Simulation summary

Within DFT (PBEsol), NbSiO4 in P2 is found to have an enthalpy of formation of -2.51 eV/atom.
NiHfGe2Si2 in F222, No. 22 was studied in DFT (PBE), where its average DOS within approximately ±0.2 eV of the Fermi level equals 0.569 states/eV per atom.
cubic perovskite ZrBaO3 (at 6 gigapascals) was studied in HSE06@PBE, where its theoretical minimum direct band gap equals 5.309 eV. Measurements on ZrBaO3 (cubic perovskite, Pm-3m) at ambient pressure find a smallest direct gap of 4.86 eV (UV-visible transmittance).
Within DFT (r2SCAN), HfSiO4 in I41/amd, No. 141 is found to have a hole effective mass m_h* harmonically averaged over directions of 2.361 m_0.
Mg2STe in P4/mmm, No. 123 was studied in DFT (r2SCAN), where its a equals 3.983 Å, its unit-cell parameter c equals 5.585 Å, its D_calc equals 3.903 g/cc, its ⟨d_NN⟩ equals 2.793 Å, its shortest center-to-vertex distance in the Te coordination polyhedron equals 2.793 Å and its maximum first-shell bond length around tellurium equals 2.816 Å.
Within PET-OMat-S (machine-learned potential), Ga2ReHf6 in P-62m, No. 189 (remark: without LO-TO splitting) is found to have a highest-frequency Γ mode without LO–TO splitting of 187 cm^-1.
Within PET-OMat-S (machine-learned potential), VLaBa2O6 in I4/m, No. 87 is found to have a V/N of 15.6 Å^3/atom.
Within GFN1-xTB (tight binding), Mo3WS8 in Imm2, No. 44 (+1.5% isotropic strain within the (010) plane) is found to have a hole effective mass m_h* harmonically averaged over directions of 1.188 m_0.
FeCoPd2 in Fm-3m was studied in DFT (PBE), where its average DOS within approximately ±0.2 eV of the Fermi level equals 1.259 states/eV per atom, its average v_F equals 2.582 10⁵ m/s, its near-E_F spin polarization equals -84.98 % and its max. atomic spin moment m_s equals 3.254 Bohr magnetons.
Within PBE+D3(BJ), GaAgSSe in R3m, No. 160 is found to have a V/N of 21.8 Å^3/atom.
Within DFT (PBE), TiZrPb2O6 in Pmm2, No. 25 (+1.2% isotropic strain within the (010) plane) (remark: doubtful) is found to have a m_e* of 0.53 m_0.
Within revPBE, PbLi2GeS4 in I-4, No. 82 (remark: doubtful: it includes the strain energy of another functional's geometry) is found to have an enthalpy of formation of -0.72 eV/atom.